Simulation summary

Meep, on r2SCAN+rVV10 gives TaAlB4 in P6/mmm a contrast for dense lines and spaces on the mask of 98.5 % and a mask-induced best-focus difference between two pitches of 6.1 nm. GGA-PBEsol gives the (011) facet of VW in Cmmm a γ_surf of 3.49 J/m^2. r2SCAN+U gives MoO2F in P63/m (temperature: 300) (remark: without scattering by spins) a r2SCAN+U BTE mean phonon thermal conductivity at room temperature neglecting phonon-isotope scattering of 3.37 W m-1 K-1. r²SCAN predicts that NiSi in Pmmn has a ΔHf of -0.41 eV per atom. In experiments on NiSi (Pnma), the formation enthalpy is -86.3 kJ/mol. r²SCAN gives MnNiAl2 in Pmma (remark: the magnetic order is undecided) a net magnetization of 0.00 μ_B/atom. As measured, Ni0.5Mn0.5Al (alloy, Pm-3m) has a saturation moment per atom of 0.385 μB (4 K, vibrating sample magnetometry). r2SCAN+rVV10 predicts that the (001) facet of Nb6PbTe in P4/nmm has an electron work function of 3.97 eV. r2SCAN+rVV10 predicts that the (12-32) surface of SiClF3 in R3m has a γ_surf of 0.10 J/m^2. the Bethe-Salpeter equation (on r2SCAN's bands) gives ordered RbBr0.5Cl2.5 in P21/m (gap: G0W0) a Bethe-Salpeter binding energy Eb of the first singlet exciton of 2.390 eV, an energy of the first bright exciton relative to the lowest singlet exciton of 1498 meV, an energy spacing from the lowest singlet exciton (S1) to the first nondark one of 1498 meV, a total oscillator strength f_tot of the first bright exciton of 0.73 per nm³, an oscillator strength f of the lowest-energy bright exciton, maximized over light polarization of 2.2 per nm³ and an exciton singlet–triplet splitting of 662.3 meV.